| Compound | Space group | System | experiment | Method | Remark | Result |
|---|---|---|---|---|---|---|
| 2H-NbS$_2$ | - | under 4 GPa pressure | NbS2 (2H, P63/mmc) at ambient pressure: a = 3.31, c = 11.89 Å (diffraction); NbS2 (hexagonal, P63/mmc) at ambient pressure: density = 4.41 g/cm³ | PBE+D3(BJ) | - | a 3.263 angstrom; c 11.43 angstrom; mass per unit volume 4.947 g/cc; ⟨d$_{NN}$⟩ 2.448 angstrom; shortest S nearest-neighbour distance 2.448 angstrom; maximum first-shell S–neighbour separation r$_{max}$ 2.448 angstrom |
| SiC | P3m1 | - | SiC (cubic, F-43m): smallest direct gap = 6.0 eV (300 K) | r²SCAN | - | calculated smallest valence-to-conduction band gap at the same k-point 3.291 eV |
| Cd$_4$ZnO$_5$ | R$\bar{3}$m, no. 166 | +0.8% equibiaxial strain in (0001) | - | LDA | - | strain energy E$_s$ 1.056 meV atom⁻¹; average in-plane stress (σ$_{xx}$ + σ$_{yy}$)/2 (tensile > 0) 1.748 GPa |
| Sn$_2$GeSiO$_8$ | Imm2, no. 44 | -2.4% equibiaxial strain in (001) | - | r²SCAN | - | calculated smallest valence-to-conduction band gap at the same k-point 2.197 eV |
| HfSe$_2$ | P4$_2$/nmc, no. 137 | under 2 GPa pressure | - | revPBE | - | mean atomic volume 23.7 Å³ per atom |
| RhNiAl2 | P4/mmm | at 4.5 GPa | - | PBE | - | near-Fermi-level density of states (DOS, window half-width ≈ 0.2 eV) 0.423 states/eV per atom; mean carrier speed at the Fermi energy 4.745 10⁵ m/s |
| HfZrS$_4$ | P$\bar{3}$m1, no. 164 | +4.5% equibiaxial strain in (0001) | - | PBE+D3(BJ) | doubtful | static ε$_r$ 37.3 |
| anti-Ruddlesden-Popper Sr4Sb2O | I4/mmm | - | - | RPBE | - | elastic constant C$_{13}$ 21.72 GPa; elastic constant C$_{33}$ 71.90 GPa; elastic constant C$_{44}$ 24.04 GPa; ν$_H$ 0.225; longitudinal acoustic velocity (polycrystalline average) 4.113 km s⁻¹; transverse elastic wave velocity in the polycrystal 2.451 km s⁻¹ |
| rock-salt NiO | - | +2% equibiaxial strain in (001), other strain components zero | unstrained NiO (Fm-3m): ordered moment = 1.77 μB (for Ni) | PBEsol | not the ground state | near-Fermi-level density of states (DOS, window half-width ≈ 0.2 eV) 0.832 states/eV per atom; mean carrier speed at the Fermi energy 3.389 10⁵ m/s; DOS spin polarization near E$_F$ -16.07 %; largest local spin magnetic moment μ$_{spin}$ 1.127 μ_B; strain energy E$_s$ 8.182 meV atom⁻¹; average in-plane stress (σ$_{xx}$ + σ$_{yy}$)/2 (tensile > 0) 7.179 GPa |
| Y$_2$ScNb | Pmm2, no. 25 | - | - | PBEsol | - | mean atomic volume 24.8 Å³ per atom |
| neighborite (NaMgF$_3$) | - | - | - | PBEsol | - | static ε$_r$ 7.6 |
| Li$_2$SnF$_6$ | P$\bar{3}$1m, no. 162 | uniaxial strain ∥ [11$\bar{2}$0]: -0.5% | - | PBE | - | strain energy E$_s$ 0.051 meV atom⁻¹; uniaxial stress (tension positive) -0.368 GPa |